Simulation summary

Within optB88-vdW, a (010) slab of TiPdSi2 [Pmc2_1, No. 26] (4.8 Å slab) is found to have a calculated band gap of 0.20 eV.
Within PBE+D3(BJ), LaYO2I2 [Imma] is found to have a formation energy of -2.96 eV/atom.
A (010) slab of AgCuS [Cmcm, No. 63] (13.4 Å slab) was studied in vdW-DF-cx (remark: doubtful: it includes the strain energy of another functional's geometry), where its surface energy equals 0.67 J/m2.
Within optB88-vdW, Fe substituting for W (site 1 of 4) in W4SeTe7 [Pm] (1 in 8) is found to have a calculated gap between filled and empty levels of 0.000 eV.
Within r2SCAN+rVV10, a (100) slab of RuB2 [Pmmn, No. 59] (7.1 Å slab) is found to have a density of states within about 0.2 eV of the Fermi level of 0.289 states/eV per atom.
Within r2SCAN meta-GGA, a neutral Al-on-As antisite in Al2PAs [R3m] (under +1.2% of biaxial strain in the (0001) plane ({111} on the underlying cubic axes), 28-atom cell) is found to have a net spin moment of the cell of 2 μB and a largest spin moment on one atom of 0.186 μB.
In experiments on ZnSc2S4 (Fd-3m), the band gap is 2.1 eV (powder, 300 K, optical). ZnSc2S4 thiospinel was studied in PBE0, where its calculated band gap equals 2.25 eV.
W3MoSi8 [Cmmm, No. 65] was studied in PW91, where its density of states within about 0.4 eV of the Fermi level equals 0.130 states/eV per atom.
PbCaTa2O6 [I-42m, No. 121] was studied in optB88-vdW, where its density of states within about 0.4 eV of the Fermi level equals 0.342 states/eV per atom.
The (010) surface of ScCu3In2O6 [C2/m] (14.8 Å film) was studied in DFT (PBE), where its electron affinity equals 3.67 eV.
Within DFT (PBEsol), a film with its surfaces parallel to the (110) planes of RuIrSi2 (thickness: approx. 15 Å) is found to have a lattice constant a of 4.218 Å, a lattice constant b of 5.737 Å, a mean distance to the nearest neighbour of 2.462 Å and a height between the outermost atoms of 12.80 Å.
Within DFT (PBEsol), a (110) slab of Li2AuSn [F-43m, No. 216] (9.1 Å slab) is found to have a mean distance to the nearest neighbour of 2.683 Å, a distance between the film's outermost nuclei of 7.458 Å and a shortest distance between two atoms of 2.632 Å.
Fe on the vanadium site (Fe_V) in MoVS3Se [P3m1, No. 156] (1 out of 4) was studied in PBE+D3(BJ), where its lattice constant a equals 3.158 Å, its lattice constant c equals 11.93 Å, its mean distance from the doped site to its 6 nearest neighbours equals 2.291 Å and its change in volume per atom equals -1.335 %.
Within PBE+D3(BJ), AlGa3P4 [P-43m, No. 215] is found to have a volume of 20.4 Å³/atom.
A neutral O vacancy (next to 4 Mg and 2 Zn) in Mg5ZnO6 [C2/m] (24-atom cell) was studied in PBE0, where its calculated widest gap near the Fermi level equals 4.091 eV and its calculated gap between filled and empty levels equals 4.091 eV.
In experiments on the (110) surface of ZnS (F-43m), the ionisation energy is 7.5 eV ((110) face, photoemission). A (110) slab of cubic ZnS (5.8 Å slab) was studied in HSE06@PBE, where its ionization energy equals 6.87 eV.
A neutral Sn vacancy (V_Sn) in half-Heusler TiPtSn (24-atom supercell, elemental reference states) was studied in MACE-MPA-0 (machine-learned potential), where its formation energy equals 3.43 eV.
Al2Ga2PAs2Sb [Cm, No. 8] was studied in DFT (PBEsol), where its volume equals 23.5 Å³/atom.
The (010) surface of SnGeSTe [Cm] (4.2 Å film) was studied in DFT (PBE), where its electron affinity equals 3.79 eV.
Neutral antisite Ir on the La sublattice (Ir_La) in LaIrSi3 [I4mm, No. 107] (25-atom supercell, elemental reference states) was studied in optB88-vdW (remark: doubtful: it includes the strain energy of another functional's geometry), where its formation energy equals 4.30 eV.
Within DFT (PBE), a neutral interstitial O atom (O_i) in Pb3S2Se [P-3m1, No. 164] (36-atom supercell, elemental reference states) (remark: doubtful: it includes the strain energy of another functional's geometry) is found to have a formation energy of -0.03 eV.
A (001) slab of C54 TiSi2 (12.7 Å slab) was studied in PET-MAD-S 1.6 (machine-learned potential), where its surface energy equals 1.94 J/m2.
Within r2SCAN meta-GGA, Cd2HgZn2Te5 [Cm, No. 8] is found to have a density of 6.109 g/cm³, a mean distance to the nearest neighbour of 2.717 Å, a lattice constant a of 23.53 Å, a lattice constant b of 4.502 Å, a lattice constant c of 6.363 Å and a β of the conventional cell of 105.6 °.
Within PET-OMat-S (machine-learned potential), neutral antisite Al on the Pt sublattice (Al_Pt) in PtNi3Al4 [P4/mmm, No. 123] (32-atom supercell, elemental reference states) is found to have a formation energy of 1.79 eV.
Within DFT (PBE), Y3NbO7 [Cmcm] is found to have a volume of 13.3 Å³/atom.
SrCa3As2H2 [Fmmm, No. 69] was studied in DFT (PBEsol), where its density equals 3.331 g/cm³, its mean distance to the nearest neighbour equals 2.539 Å, its lattice constant a equals 7.794 Å, its lattice constant b equals 9.497 Å, its lattice constant c equals 9.690 Å and its mean distance from Sr to its 2 nearest neighbours equals 2.462 Å.
A nanosheet of rhombohedral CrCl3 [R-3, No. 148] (2 layers thick) was studied in LAK, where its electron affinity equals 4.88 eV.
Experimentally, undoped Sn3N4 (Fd-3m) has a band gap of 1.6 eV (powder, soft X-ray absorption and emission spectroscopy). C on the N site (C_N) (site 4 of 4) in Sn3N4 [P31c, No. 159] (1 out of 16) was studied in HSE06@PBE, where its calculated widest gap near the Fermi level equals 1.438 eV, its calculated gap between filled and empty levels equals 1.438 eV, its net spin moment of the cell equals 1 μB and its largest spin moment on one atom equals 0.254 μB.
Within DFT (PBE), Al on the Si site (Al_Si) in GeSi2O6 [C2, No. 5] (Al doping level: 25%) is found to have a net spin moment of the cell of 1 μB and a largest spin moment on one atom of 0.211 μB.
Within DFT (PBE), Mg on the Bi site (Mg_Bi) in a sheet of BiSbSeTe2 (1 out of 4) is found to have a calculated widest gap near the Fermi level of 0.737 eV and a calculated gap between filled and empty levels of 0.000 eV.
Within DFT (PBE), a sheet of Sn2Ge6S3Se5 is found to have an electron affinity of 3.67 eV.
MgGeN2 [P3m1, No. 156] was studied in DFT (PBE) (remark: doubtful: it includes the strain energy of another functional's geometry), where its formation energy equals -0.35 eV/atom.